Simulation summary

crystal	symmetry	case	observed	functional	remark	computed band gap [eV]
Ca2AlTaO6	Fm-3m	-	-	HSE06	-	5.21
AlB4N4P	R3m	-	-	r²SCAN	doubtful: the gap is so narrow that the bands may be crossed or inverted	0.05
Ag3NbSe3Te	R3m	-	-	HISS	-	2.23
rhombohedral HfMgO$_{6}$Sc$_{2}$	No. 148	-	-	mBJ	-	6.01
trigonal Cu$_{3}$Ga$_{2}$O$_{6}$Sc	No. 164	-	-	GW (G0W0 from PBEsol)	-	2.17
cubic BeTe$_{4}$Zn$_{3}$	No. 215	-	-	HSE06	-	2.73
rhombohedral Ge$_{3}$Se$_{2}$SnTe$_{2}$	No. 160	-	-	HSE06	-	0.67
B7NP6	I-4m2	-	-	PBEsol	-	0.40
GaAl2Sb3	I-4m2	-	-	r²SCAN	-	1.05
CuHg2GaS4	I-4	-	-	HSE06	-	1.02
Mg2PtPd	P4/mmm	-	-	TM	-	0.00
orthorhombic InN$_{4}$ScY$_{2}$	No. 65	-1.2% biaxial strain parallel to (001)	-	TM	-	0.86
orthorhombic SnS (tin monosulfide)	No. 36	-	SnS (alpha-SnS, orthorhombic Pnma): band gap = 1.05 eV	LDA	-	0.58
tetragonal LiNa$_{2}$SbSe$_{4}$	No. 82	in the Na$_{2}$LiPSe$_{4}$ lattice	-	MS2	-	1.72
trigonal B$_{2}$C$_{8}$HgN$_{8}$	No. 164	+1.5% biaxial strain parallel to (0001)	-	rVV10	-	4.52
trigonal Al$_{2}$BGaP$_{4}$	No. 156	-	-	HSE06	-	1.55
trigonal AlAs$_{4}$GaIn$_{2}$	No. 156	-	-	r²SCAN	-	0.37
monoclinic LiNa$_{3}$Se$_{6}$Zr$_{2}$	No. 12	-	-	evGW0@r2SCAN	-	2.48
trigonal HfN$_{3}$VZr	No. 156	-	-	HSE06	not the ground state; doubtful	0.00
monoclinic Mg$_{3}$Nb$_{2}$O$_{8}$	No. 12	uniaxial strain ε = -1.5% along [001]	-	LDA	-	4.05
tetragonal BaPbPdSi$_{2}$	No. 107	-	-	rSCAN	-	0.00
tetragonal AuLiNi$_{6}$Pt$_{4}$	No. 139	in the Pt$_{4}$Pd$_{6}$LiAu lattice	-	HSE12s	-	0.00
monoclinic C$_{4}$Cs$_{2}$KPt$_{2}$Rb	No. 8	(010) plane strained biaxially by -3%, remaining dimensions unchanged	-	r²SCAN	-	1.13
rhombohedral Au$_{3}$B$_{2}$	No. 167	-	-	HISS+SOC	-	0.00